CoPt3 (Pm-3m); revPBE+D3; bulk elastic modulus: 266 GPa
monoclinic MoO₂ (No. 14); MS2; magnetic moment per atom: 0.00 μB/atom
neodymium telluride (Nd₂Te₃) (No. 62); rev-vdW-DF2; lattice parameter along the a axis: 12.305 Å; unit-cell edge length b: 4.403 Å; c-axis lattice parameter: 11.900 Å [experimental value: a = 12.186, b = 4.387, c = 11.869 Å (153 K, diffraction, on the paper's own axes)]
L12 YbIn₃; r2SCAN+D4; lattice parameter along the a axis: 4.585 Å [experimental value: a = 4.616 Å (ordered Cu3Au type)]
double perovskite Cs₂TlAgBr₆; revPBE+D3; lattice parameter along the a axis: 11.196 Å [experimental value: a = 11.08 Å]
grossular garnet Ca₃Al₂Si₃O₁₂; HSEsol; characteristic Debye temperature Θ: 836 K [experimental value: Debye temperature = 824 K (grossular garnet, 300 K)]
Mg10Si3O14(OH)4 (Pnn2); r2SCANh; volume: 8.8 Å³ per atom [experimental value: volume = 8.94 Å³/atom (diffraction)]
monoclinic Ga₂S₃ (No. 9); B3LYP; calculated electronic band gap: 2.95 eV [experimental value: band gap = 3.05 eV (monoclinic, single crystal, 300 K, thermoreflectance)]
titanium bromide (TiBr₂) (No. 164); RPBE (remark: it relaxed far from the starting structure); volume: 34.0 Å³ per atom
cubic CoO (No. 225); B3LYP (remark: in its own antiferromagnetic order); magnetic moment per atom: 0.00 μB/atom
PbSiO3 (P2/c); vdW-DF-cx; calculated electronic band gap: 3.11 eV
Li₂WO₃(TeO₃) (No. 14); HSEsol; lattice parameter along the a axis: 5.332 Å; unit-cell edge length b: 12.867 Å; c-axis lattice parameter: 8.435 Å; lattice parameter β: 125.09 degrees
NaCl-type RbI, geometry optimized at the r²SCAN+rVV10 level; G0W0@r2SCAN; calculated Eg^dir: 6.53 eV [experimental value: band gap = 6.1 eV (rocksalt)]
barium zinc fluoride (BaZnF₄) (No. 36); BLYP; enthalpy of formation: -3.21 eV per atom
barium mercury sulfide (BaHgS₂) (No. 26); rev-vdW-DF2; calculated Eg^dir: 1.17 eV
orthorhombic CsPbBr₃; r2SCAN+rVV10; cohesive energy per atom: 3.14 eV per atom
scheelite-type NaIO₄; r2SCAN0 (remark: of the electrons alone, at long wavelengths); refraction index: 1.65; birefringence: 0.0341 [experimental value: refractive index = 1.705 (powder, at 589 nm, in the basal plane, grain immersion in white light)]
Y₂C electride; rVV10; volume: 23.1 Å³ per atom [experimental value: volume = 22.71 Å³/atom (diffraction)]
PbCrO4 (P21/c); revPBE (remark: it relaxed far from the starting structure); volume: 17.2 Å³ per atom [experimental value: volume = 14.67 Å³/atom (diffraction)]
chalcopyrite LiGaTe2 (I-42d), on the r2SCAN+rVV10 structure; HSE06 with spin-orbit coupling; calculated electronic band gap: 2.25 eV [experimental value: band gap = 2.31 eV (chalcopyrite)]
bismuth manganese telluride (Bi₂MnTe₄) (No. 166); r2SCANh (remark: in its own antiferromagnetic order); magnetic moment per atom: 0.00 μB/atom
intermetallic Sc₅Pb₃ (No. 193); PET-OMat (a learned potential that was trained on PBE), at its own relaxed structure and not DFT's; enthalpy of formation: -0.47 eV per atom [experimental value: formation enthalpy = -490 kJ/mol (give or take 0.03, by direct synthesis calorimetry)]
strontium magnesium fluoride (SrMgF₄) (No. 4); PBE+D3; volume: 13.5 Å³ per atom [experimental value: volume = 13.31 Å³/atom (298 K, diffraction)]
thenardite (Na₂SO₄), geometry optimized at the r²SCAN+rVV10 level; DFT-r2SCAN; high-frequency dielectric constant: 2.21